DFT results

We ran GLLB-SC on antifluorite Li2Se [Fm-3m] and found that its theoretical energy gap is 5.24 eV.

We ran DFT-PBEsol on GeSi3 [P-4m2] and found that its theoretical energy gap is 0.25 eV.

When hexagonal-diamond Ge (under 1.5 GPa pressure) is calculated with DFT-HSE06, the theoretical energy gap is 0.33 eV.

As measured, unstrained AlAs (F-43m) has a band gap of 2.2 eV (0 K). We ran PBE+D3(BJ) on zinc-blende AlAs [F-43m] (-1% uniaxial strain along [001]) and found that its theoretical energy gap is 1.38 eV.

Measurements on unstrained Ga0.25Al0.75As (alloy, F-43m) find a band gap of 2.0 eV (300 K, indirect, Schottky barrier photoresponse). When GaAl3As4 [P-43m] (on the lattice of InAl3As4) is calculated with HSE06+D3(BJ), the theoretical energy gap is 1.73 eV.

When antifluorite K2Te is calculated with mBJ, the theoretical energy gap is 3.94 eV.

When AlBP2 [R3m] ((11-20) biaxial strain, ε = -1.5%) is calculated with PBE0@PBE, the theoretical energy gap is 1.64 eV.

When MgZnO2 (alloy, P63mc) is measured, the band gap is 4.5 eV (film). We ran HSE06@PBE on MgZnO2 [P4/mmm] and found that its theoretical energy gap is 3.50 eV.

Measurements on LiZnP (F-43m) find a band gap of 2.04 eV (direct). We ran HSE03 on LiZnP [F-43m] and found that its theoretical energy gap is 1.73 eV.

Measurements on BaS3 (P-421m) find a band gap of 2.51 eV (nanostructure, diffuse reflectance). We ran mBJ on BaS3 [P-421m] ((110) biaxial strain, ε = -2%) and found that its theoretical energy gap is 2.18 eV.

In experiments on BaF2 (fluorite, Fm-3m) at ambient pressure, the band gap is 10.59 eV (low temperature). When cubic BaF2 [Fm-3m] (under 4 GPa pressure) is calculated with DFT-PBEsol, the theoretical energy gap is 7.05 eV.

When Sc3AlN4 [P-6m2] is calculated with GW (G₀W₀@PBE), the theoretical energy gap is 2.17 eV.

We ran HSE06@PBE on ZrSiC2 [P3m1] (+2.4% axial strain along [11-20] at fixed cross-section) and found that its theoretical energy gap is 1.73 eV.

When Pt2CuAl [P3m1] (at the lattice parameters of Ag2CuAl) is calculated with DFT-PBEsol, the theoretical energy gap is 0.00 eV.

When Al2PSb [P3m1] ((0001) biaxial strain, ε = -1.5%) is calculated with GW (G₀W₀@PBE), the theoretical energy gap is 0.95 eV.

Experiment gives Ag (Fm-3m) a band gap of 0 eV (a metal, no gap). When Ag [Fm-3m] is calculated with vdW-DF-cx, the theoretical energy gap is 0.00 eV.